crystal, symmetry, system, theory, remark, ΔHf [eV/atom], lab value
Ni7Si4, P-6m2, -, SCAN, doubtful: it includes the strain energy of another functional's geometry, -0.49, -
PbBi, P-6m2, -, PET-MAD-S 1.6 (machine-learned potential), -, 0.11, -
sodium bismuthate, "R3c, No. 161", -, DFT-LDA, -, -1.43, -
KCoZrF7, "Cmcm, No. 63", -, PBE+U, -, -3.40, -
Cd2Zn3O5, "Imm2, No. 44", -, AM05, -, -1.26, -
HgMg3S3Se, "P3m1, No. 156", -, DFT (PBE), -, -1.07, -
Ba3HfTi2O9, "P-3m1, No. 164", -, DFT (PBEsol), -, -3.34, -
Sn4PtSe10, "P-3m1, No. 164", -, vdW-DF-cx, doubtful: it includes the strain energy of another functional's geometry, -0.36, -
Ag2S, Cmcm, started as Cmcm, r2SCAN meta-GGA, -, -0.13, Ag2S (P21/c): formation enthalpy = -32.6 kJ/mol
fluorite-type germanium dioxide, -, -, SevenNet-0 (machine-learned potential), -, -1.07, GeO2 (phase not stated): formation enthalpy = -580 kJ/mol (298 K)
ZrNbCN, "P4/mmm, No. 123", "P4/mmm configuration, 33% heteroatomic pairs", optB88-vdW, doubtful: it includes the strain energy of another functional's geometry, -1.21, -
Rb2Co3MnF12, "R-3m, No. 166", -, PBE+U, -, -2.60, -
Mg2SnSiO6, "R3, No. 146", -, DFT (PBE), doubtful: it includes the strain energy of another functional's geometry, -2.30, -
Ga3NP2, "P3m1, No. 156", -, PBE+D3, doubtful: it includes the strain energy of another functional's geometry, -0.23, -
InCu7O4, C2/m, -, revPBE, doubtful: it includes the strain energy of another functional's geometry, -0.32, -
Sn5Sb, "Cm, No. 8", -, DFT (PBE), -, 0.04, -
Pb3HfTi2O9, "Cmmm, No. 65", -, r2SCAN meta-GGA, -, -2.65, -
TaAsCl, P-6m2, P-6m2 order with 0% unlike pairs, PBE+D3(BJ), -, -0.54, -
Ni3CdGe4Se8, "Pm, No. 6", -, r2SCAN meta-GGA, doubtful: it includes the strain energy of another functional's geometry, -0.14, -
Ge3Si, "P3m1, No. 156", -, DFT (PBEsol), -, 0.02, -
lithiated spinel lithium nickel oxide, -, -, DFT (PBEsol), doubtful: it includes the strain energy of another functional's geometry, -1.33, "LiNiO2 (R-3m): formation enthalpy = -593.2 kJ/mol (powder, 298 K, high-temperature oxide melt drop solution calorimetry)"
chalcopyrite copper gallium sulfide, "I-42d, No. 122", input structure in space group I-42d, PW91, doubtful: it includes the strain energy of another functional's geometry, -0.60, -
KYSn2O6, "I-42m, No. 121", -, DFT-LDA, doubtful: it includes the strain energy of another functional's geometry, -2.30, -
Na2Mg2GeSe, "Pmm2, No. 25", -, r2SCAN meta-GGA, doubtful: it includes the strain energy of another functional's geometry, -0.48, -
HfZrSiGe, "Pm, No. 6", -, DFT-LDA, doubtful: it includes the strain energy of another functional's geometry, -0.89, -
strontium titanate, "Amm2, No. 38", -, DFT (PBE), -, -3.12, SrTiO3 (Pm-3m): formation enthalpy = -1672.4 kJ/mol (298 K)
GdYSb2, "R-3m, No. 166", -, DFT (PBE), -, -1.17, -
ZrHfGe2, "Immm, No. 71", -, DFT (PBEsol), doubtful: it includes the strain energy of another functional's geometry, -0.60, -
Sb3Ga2P3As2, "R3m, No. 160", -, PET-OMat-S (machine-learned potential), -, 0.03, -
Ga2Al3Sb4As, "R3m, No. 160", -, MACE-MPA-0 (machine-learned potential), -, -0.19, -
HfSiGe2, R3m, -, DFT (PBE), -, 0.32, -
PtPdSi, "Amm2, No. 38", -, DFT-LDA, doubtful: it includes the strain energy of another functional's geometry, -0.73, -